Calculated properties

When Eu4SrO5 (I4/m) is calculated with PBE+U, the magnetic moment is 2.8 μB per atom.

We ran PET-MAD-S 1.6 (machine-learned potential) on GeSi8C3 (Cm) (-1% uniaxial strain along [001]) and found that its volume is 16 Å³ per atom.

When KBiTi2O6 (#38) (on the lattice of KBiHf2O6) is calculated with DFT (PBE) (remark: doubtful), the electron effective mass is 1.02 electron masses.

We ran DFT-LDA on a 2D sheet of W3S4Se2 (remark: doubtful) and found that its electron affinity is 3.8 eV.

We ran SevenNet-l3i5 (machine-learned potential) on KLaHf2Se6 (#123) and found that its elastic constant C44 is 13.62 GPa.

We ran DFT (PBEsol) on NaHgSb (#194) and found that its theoretical band gap is 0.0 eV.

When B20 CoGe is calculated with PET-OMat-S (machine-learned potential) (remark: without LO-TO splitting), the highest zone-center phonon is 281 cm⁻¹.

We ran DFT (PBE) on ScFe6Sn6 (#191) and found that its magnetic moment is 0.0 μB per atom.

When SbBr3 (C2/m) (-2.4% uniaxial strain along [100]) is calculated with PET-MAD-S 1.6+D3(BJ) (machine-learned potential), the energy relative to the unstrained cell is 1.346 meV/atom and the uniaxial stress, positive in tension is -0.542 GPa.

When δ-MoN (P63mc) (+1.6% biaxial strain in the (0001) plane, other dimensions held) is calculated with DFT-LDA, the density of states within about 0.4 eV of the Fermi level is 0.384 states/eV per atom.

When InAl3C3 (#187) is calculated with DFT (PBE), the density of states within about 0.2 eV of the Fermi level is 0.261 states/eV per atom.

We ran MACE-MPA-0 (machine-learned potential) on In6AlBN8 (#111) and found that its elastic constant C44 is 81.78 GPa.

When Ga4TeSe2S (#156) is calculated with r²SCAN+D3(BJ), the volume is 25 Å³ per atom.

We ran rVV10 on GeSc2Se2Te2 (#160) and found that its volume is 27 Å³ per atom.

We ran optB88-vdW on CsNaSeO4 (#164) and found that its theoretical smallest direct gap is 3.511 eV.

When Mg2SSe (#115) is calculated with DFT (PBE), the bulk modulus is 50 GPa.

We ran DFT (PBE) on C (#227) (at 4 GPa) and found that its hole mass (harmonic mean over directions) is 0.345 m_e. When C (diamond, Fd-3m) at ambient pressure is measured, the hole mass is 0.75 m_e (298 K).

When LiCu3 (#139) (-0.5% biaxial strain in the (110) plane) is calculated with DFT (PBE), the lattice constant a is 3.647 Å, the lattice constant c is 7.309 Å, the density is 6.749 g/cm³, the mean distance to the nearest neighbour is 2.567 Å, the shortest distance from Cu to its first shell of neighbours is 2.567 Å and the longest distance from Cu to its first shell of neighbours is 2.590 Å.

When GeSiO4 (#65) (+1% uniaxial strain along [100]) is calculated with HSE06 hybrid DFT, the theoretical band gap is 4.3 eV.

When W3MoRu2 (#38) (at 4 GPa) is calculated with DFT (PBEsol), the theoretical band gap is 0.0 eV.

When MgSnN2 (#160) is calculated with PET-OMAD-S (machine-learned potential), the elastic constant C44 is 45.37 GPa, the Poisson's ratio (Hill average) is 0.297, the longitudinal speed of sound in a polycrystal is 6.206 km/s, the transverse speed of sound in a polycrystal is 3.334 km/s and the elastic Debye temperature is 459.1 K.

When Ge2In2Te5 (#164) is calculated with MS2, the theoretical band gap is 0.0 eV.

We ran PET-OMat-S (machine-learned potential) on ZrVCSi (R3m) and found that its elastic constant C44 is 32.41 GPa, its Poisson's ratio (Hill average) is 0.358, its longitudinal speed of sound in a polycrystal is 6.296 km/s, its transverse speed of sound in a polycrystal is 2.963 km/s and its elastic Debye temperature is 412.9 K.

When Mo3WS8 (#25) is calculated with PBE+D3(BJ), the formation energy is -1.0 eV per atom.

We ran PBE0 on AuBiSSe (R3m) (at 3 GPa) and found that its theoretical smallest direct gap is 2.904 eV.

We ran HSE06 hybrid DFT on RuAsP (#31) (-2.25% uniaxial strain along [001], other dimensions held) and found that its theoretical smallest direct gap is 1.466 eV.

When TiNb2Si6 (#21) is calculated with PET-OMAD-S (machine-learned potential), the volume is 14 Å³ per atom.

We ran PBE+D3(BJ) on InGa3Se2S2 (#156) (at 4.5 GPa) and found that its change in volume is -9.605 %.

When Ta3SbO10 (#6) is calculated with DFT (PBEsol), the volume is 17 Å³ per atom.

We ran r²SCAN+D3(BJ)-ATM on TaC (P63/mmc) and found that its volume is 13 Å³ per atom. Experiment gives TaC (Fm-3m) a volume of 11.04 Å³/atom (diffraction).

When LiMgPtSn (F-43m) is calculated with DFT (PBEsol), the formation energy is -0.7 eV per atom.

We ran DFT-LDA on VFe2Be (#225) (on the lattice of VFe2Al) and found that its density of states within about 0.2 eV of the Fermi level is 0.869 states/eV per atom, its mean Fermi velocity is 2.211 10⁵ m/s, its spin polarisation near the Fermi level is -68.57 % and its largest spin moment on one atom is 0.560 μB.